Computed values

crystal & space group & system & observed & method & remark & result \\
\hline
Ba2NH & P-3m1 & (11-20) surface, 5.8 Å film & - & PBEsol & - & γ$_{surf}$ 0.65 J/m2 \\
MoNi2 & Cmcm & - & - & PBEsol & - & cell volume per atom 11.9 Å³ per atom \\
orthorhombic magnesium silicon nitride & Pna2$_1$, No. 33 & - & band gap 5.6 eV (wurtzite-type superstructure, orthorhombic, powder, X-ray absorption and emission spectroscopy) & DD-r2SCANH & - & theoretical max. energy gap near E$_F$ 6.524 eV; theoretical energy gap between occupied and unoccupied states 6.524 eV \\
diplatinum silicide (Pt$_2$Si) & P31m, No. 157 & substitutional Ta on the Pt site (4-fold site), 1 out of 18 & - & PBEsol & - & substitutional energy 1.66 eV \\
MgNiO$_2$ & Pmmm, No. 47 & substitutional N on the O site (next to 4 Mg and 2 Ni), 1 out of 24 & - & DD-RSH-CAM & - & theoretical max. energy gap near E$_F$ 2.727 eV; theoretical energy gap between occupied and unoccupied states 2.252 eV; net spin magnetic moment per cell 1 Bohr magnetons; max. atomic spin moment m$_s$ 1.831 Bohr magnetons \\
Al$_4$PN$_3$ & Pm$\bar{3}$m, No. 221 & - & - & HSEsol & - & theoretical VBM–CBM gap 1.62 eV \\
Ru2CoAgAl4 & R-3m & neutral Ru-on-Ag antisite, 32-atom cell & - & HSE06 & - & near-Fermi-level density of states (DOS, window half-width ≈ 0.4 eV) 0.169 states/eV per atom \\
In$_2$AlTe$_4$ & I$\bar{4}$2m, No. 121 & - & - & HSE06 & doubtful: it includes the strain energy of another functional's geometry & enthalpy of formation -0.39 eV atom⁻¹ \\
Ga$_5$Al$_2$N$_5$P$_2$ & P1, No. 1 & neutral Al vacancy defect (4-fold site), pure-element reservoirs, 28-atom supercell & - & AM05 & doubtful: it includes the strain energy of another functional's geometry & formation energy E$_f$ 4.16 eV \\
Co2NiCuAl4 & P4mm & Ir substituting for Co (site 2 of 2), 1 in 8 & - & PBEsol & - & a 2.868 Å; lattice parameter c 11.58 Å; mean dopant–neighbour distance over the 8 closest atoms 2.524 Å; change in cell volume per atom 1.300 % \\
Sc$_5$InN$_6$ & Pmmm, No. 47 & neutral N self-interstitial, pure-element reservoirs, 48-atom supercell & - & r2SCAN & - & formation energy E$_f$ 3.78 eV \\
GaAl3BAs5 & Imm2 & - & - & HSE06 & - & theoretical VBM–CBM gap 1.54 eV \\
Hf$_6$IrSb$_2$ & P31m, No. 157 & neutral Hf vacancy defect (13-fold site), 27-atom host supercell & - & optB88-vdW & - & near-Fermi-level density of states (DOS, window half-width ≈ 0.4 eV) 0.792 states/eV per atom \\
FeZn$_3$ & I4/mmm, No. 139 & - & - & HSE06 & - & near-Fermi-level density of states (DOS, window half-width ≈ 0.4 eV) 0.312 states/eV per atom; spin polarization P close to the Fermi level -34.80 %; max. atomic spin moment m$_s$ 2.705 Bohr magnetons \\
ordered Sr$_{0.8}$Ca$_{0.2}$S & I4/mmm, No. 139 & neutral H interstitial, 30-atom host supercell & - & r2SCAN & - & maximum atomic displacement in the host lattice 0.057 Å \\
CsLi$_2$BaBr$_5$ & P4/mmm, No. 123 & substitutional Se on the Br site (6-fold site), 1 out of 20 & - & LDA & doubtful: it includes the strain energy of another functional's geometry & substitutional energy 3.29 eV \\
RuPdAs(110) slab & F$\bar{4}$3m, No. 216 & 6.1 Å thick layer & - & PBEsol & - & near-Fermi-level density of states (DOS, window half-width ≈ 0.2 eV) 0.930 states/eV per atom \\
Y$_2$NiF$_8$(110) slab & C2/m, No. 12 & 11.0 Å thick layer & - & HSE03 & - & net magnetization 0.18 μB per atom \\
LaRhNiSnAs & P4/nmm & (100) surface, 4.3 Å film & - & HSE06 & - & near-Fermi-level density of states (DOS, window half-width ≈ 0.2 eV) 0.534 states/eV per atom \\
Sc2PdCuAl4 & Amm2 & (010) surface, 10.3 Å film & - & r2SCAN & - & near-Fermi-level density of states (DOS, window half-width ≈ 0.2 eV) 0.438 states/eV per atom \\
Ba$_2$Sc$_2$Au$_2$TeSe$_5$ & Pm, No. 6 & - & - & HSE06 & - & theoretical VBM–CBM gap 1.17 eV \\
Y3ScBiTe3 & Amm2 & - & - & r2SCAN & - & near-Fermi-level density of states (DOS, window half-width ≈ 0.4 eV) 0.564 states/eV per atom; G$_H$ 30.89 GPa; Young's modulus (Voigt–Reuss–Hill average) 79.71 GPa; ΔE$_{mix}$ vs. Cmmm Sc$_4$BiTe$_3$ and Cmmm Y$_4$BiTe$_3$ 6.791 meV per atom; ν$_H$ 0.290; longitudinal wave velocity of the polycrystalline aggregate 4.016 km s⁻¹ \\
21R-silicon carbide & - & substitutional Sn on the Si site (site 1 of 7), with 3.57% tin & undoped SiC (21R, R3m): band gap 2.86 eV (4.2 K, indirect, exciton gap (exciton binding energy not added)) & GFN1-xTB (tight binding) & - & theoretical max. energy gap near E$_F$ 2.175 eV; theoretical energy gap between occupied and unoccupied states 2.175 eV \\
Sc$_2$AuAg$_3$ & P4mm, No. 99 & substitutional W on the Sc site (next to 9 Ag and 1 Au), 1 out of 8 & - & HISS & - & near-Fermi-level density of states (DOS, window half-width ≈ 0.4 eV) 0.261 states/eV per atom \\